Calculated properties

NiPtFeMn(110) in P4mm, tetragonal, 5.7-Å-thick slab | r2SCAN meta-GGA | work function Φ: 4.63 eV
GaGeTe, neutral vacancy on the Ge sublattice in a sheet, 24 atoms per supercell | DFT (PBE) (remark: doubtful) | work function Φ: 4.62 eV
rock salt ZrN(001) in Fm-3m, cubic, 4.6-Å-thick slab | r2SCAN meta-GGA | work function Φ: 2.55 eV [experiment: ZrN (Fm-3m): work function = 3.9 eV]
HfTe3, neutral vacancy on the Hf sublattice in a sheet, 32 atoms per supercell | DFT (PBE) | work function Φ: 4.92 eV
LiMgPdHg in F-43m, (110) surface, 9.2 Å film | DFT (PBE) | work function Φ: 4.01 eV
NbZr2C2N(10-10) in P-3m1, trigonal, 5.6-Å-thick slab | DFT (PBEsol) | work function Φ: 3.80 eV
RuTiGe(001) in P4/nmm, tetragonal, 18.2-Å-thick slab | DFT (PBEsol) | work function Φ: 3.93 eV
MoSe2 in P2_1/m, monoclinic, ultrathin sheet, 3-layer-thick film | PBE+D3(BJ) | work function Φ: 5.08 eV [experiment: MoSe2 (hexagonal monolayer, P63/mmc): work function = 4.35 eV (monolayer, film, 300 K, UPS)]
6R-TaS2 in R3m, sheet, 2 layers | optB88-vdW (remark: doubtful) | work function Φ: 6.17 eV [experiment: TaS2 (P63/mmc): work function = 5.6 eV]
NiAs-type SnAu(10-10), 11.5-Å-thick slab | r2SCAN meta-GGA | work function Φ: 4.45 eV
NbTiO4(100) in Cmmm, orthorhombic, 16.6-Å-thick slab | DFT (PBE) | work function Φ: 4.66 eV
V(110) in Im-3m, cubic, 6.3-Å-thick slab | DFT (PBE) | work function Φ: 4.83 eV [experiment: V (Im-3m): work function = 4.3 eV]
Rh3Te4(001) in C2/m, monoclinic, 11.8-Å-thick slab | DFT (PBEsol) | work function Φ: 4.78 eV
Ag2Sr(110) in Imma, orthorhombic, 4.1-Å-thick slab | DFT (PBE) | work function Φ: 2.98 eV
Mo2Ta2AsP3(010) in Cm, monoclinic, 8.3-Å-thick slab | rev-vdW-DF2 | work function Φ: 4.88 eV
AlNi(10-10) in R-3m, rhombohedral, 7.0-Å-thick slab | DFT-LDA | work function Φ: 4.55 eV [experiment: AlNi (CsCl structure (B2), Pm-3m): work function = 4.81 eV ((110) face, photoemission low-energy cutoff)]
VPt2, (001) film, about 13 Å thick | r2SCAN+rVV10 | work function Φ: 5.32 eV
AlZnSc2(110) in Fm-3m, cubic, 7.1-Å-thick slab | BLYP | work function Φ: 3.01 eV
Sc5N4P(001) in I4/m, tetragonal, 9.5-Å-thick slab | DFT-LDA | work function Φ: 4.42 eV
Bi2LaLi(100) in P4/nmm, tetragonal, 9.1-Å-thick slab | DFT (PBEsol) | work function Φ: 3.76 eV
Ga4CoTh(110) in Cmcm, orthorhombic, 4.0-Å-thick slab | DFT (PBEsol) | work function Φ: 3.92 eV
bcc Fe in Im-3m, (001) surface, 12.7 Å film | DFT (PBEsol) | work function Φ: 4.04 eV [experiment: work function = 4.4 eV ((001) face, approximate value)]
RuMo(11-20) in P-6m2, hexagonal, 5.5-Å-thick slab | r2SCAN meta-GGA | work function Φ: 4.36 eV
LaNiSi in I41md, (110) surface, 5.8 Å film | DFT-LDA | work function Φ: 3.52 eV
V2Nb5(100) in C2/m, monoclinic, 9.3-Å-thick slab | r2SCAN meta-GGA | work function Φ: 3.85 eV
GaAg2Ba(11-20) in R-3m, rhombohedral, 9.1-Å-thick slab | optB88-vdW | work function Φ: 3.08 eV
YCI, ultrathin sheet | AM05 | work function Φ: 4.32 eV
B2 ScMg(110) in Pm-3m, cubic, 7.6-Å-thick slab | DFT-LDA | work function Φ: 4.01 eV
Al4Mg(10-11) in R-3m, rhombohedral, 5.0-Å-thick slab | DFT-LDA | work function Φ: 3.91 eV
NiPdGe2(010) in P2_1/m, monoclinic, 7.0-Å-thick slab | DFT (PBEsol) | work function Φ: 4.55 eV
Cu2TlTe2 in I4/mmm, (100) surface, 7.8 Å film | DFT (PBEsol) | work function Φ: 4.93 eV
FeSb(10-10) in P6_3/mmc, hexagonal, 3.4-Å-thick slab | DFT (PBE) | work function Φ: 4.37 eV